DFT results

Zn3AsBrCl2 (Pm) by WC => average electron effective mass 0.20 m₀
cubic MgTi2O4, +2% (110) biaxial strain by PBEsol+DMFT => largest paramagnetic-state d-shell local moment at long times 0.618 Bohr magnetons, maximum instantaneous local moment of a d shell 1.404 Bohr magnetons, quasiparticle mass enhancement 1/Z 1.888
FeCuC5N6O (I4mm), -1.2% (001) biaxial strain by HSE06 hybrid DFT => largest single-site spin moment (m_max) 0.787 Bohr magnetons, strain energy per atom 3.154 meV atom⁻¹, mean biaxial stress (tension positive) -2.189 GPa
Y3GeSe2 (C2/m) by mBEEF => calculated E_gap 0.00 eV
HfZrPtSe6 (P3m1), sheared by +3.38% between the [11-20] and [1-100] axes by HSE06+D3(BJ) (remark: doubtful: the gap is so narrow that the bands may be crossed or inverted) => calculated minimum vertical band gap 0.985 eV
In3P2Sb (P-4m2) by r²SCAN+SOC => atomic volume 28.6 Å³ per atom
Ag3PS4 (P-43m), +1.5% (111) biaxial strain by r2SCAN meta-GGA => atomic volume 22.1 Å³ per atom [measured: unstrained Ag3PS4 (Pmn21): volume 21.32 Å³/atom (diffraction)]
Sc4Ga7Si (Cm) by r2SCAN meta-GGA => density of states within about 0.4 eV of the Fermi energy 0.553 states/eV per atom, highest Gamma-point phonon wavenumber of the calculated cell 277.4 cm-1, mixing energy relative to ScSi2 and ScGa2 in the Cmcm structure 29.09 meV atom⁻¹
TaCu3 (P-6m2) by DFT (PBEsol) => density of states within about 0.2 eV of the Fermi energy 0.509 states/eV per atom, avg. Fermi velocity vF 5.518 10⁵ m/s, Hill-averaged shear modulus GH 40.19 GPa, aggregate Young's modulus Y (VRH) 111.3 GPa, C11 205.6 GPa, C12 164.3 GPa
Zn2STe (P-4m2), -0.8% uniaxial strain along [001] by DFT (PBEsol) => strain energy per atom 0.299 meV atom⁻¹, uniaxial stress (tension positive) -0.373 GPa
Sc2Co3Ga (R-3m) by DFT (PBEsol) (remark: without LO-TO splitting) => highest-frequency Γ mode without LO–TO splitting 352 cm-1
TiTe3 (P21/m), at 4 GPa by r²SCAN+D3(BJ) => density of states within about 0.2 eV of the Fermi energy 0.331 states/eV per atom
NbMo2VSi4 (Pmm2) by optPBE-vdW (remark: doubtful: it includes the strain energy of another functional's geometry) => heat of formation -0.18 eV per atom
Zn2SnPbSb4 (I-4), under 6 GPa by optPBE-vdW => atomic volume 30.1 Å³ per atom
Ta2Ti2CN (Imm2) by HSE06 hybrid DFT (remark: doubtful: it includes the strain energy of another functional's geometry) => heat of formation -0.92 eV per atom
MgCu2SnTe4 (P-42m) by DFT (PBEsol) => density of states within about 0.2 eV of the Fermi energy 0.146 states/eV per atom, Hill-averaged shear modulus GH 16.89 GPa, aggregate Young's modulus Y (VRH) 45.43 GPa, C11 62.82 GPa, C12 41.67 GPa, C13 41.34 GPa
CuCdGaS3 (Cm), at the lattice parameters of CuCdAlS3 by HSE06 hybrid DFT => calculated E_gap 1.49 eV
CaSrNF (R3m) by RPA@r²SCAN => heat of formation -1.96 eV per atom
PtPd2In (P4/mmm) by DFT (PBEsol) => heat of formation -0.42 eV per atom
Nb3VMo4 (P4/mmm) by HSE06 hybrid DFT => density of states within about 0.2 eV of the Fermi energy 0.552 states/eV per atom
Ag6Au2TeSe3 (R3) by r²SCAN+D4 (remark: doubtful: it includes the strain energy of another functional's geometry) => mixing energy relative to Ag3AuSe2 and Ag3AuTe2 in the R32 structure 1.420 meV atom⁻¹
TaMo5 (P2/m), -2% uniaxial strain parallel to [100] by HSE06 hybrid DFT => atomic volume 15.7 Å³ per atom
Zr4PtCu (Cmmm) by MACE-MPA-0 (machine-learned potential) (remark: without LO-TO splitting) => highest-frequency Γ mode without LO–TO splitting 207 cm-1
InGaAlBSb4 (I-4) by rev-vdW-DF2 => heat of formation 0.08 eV per atom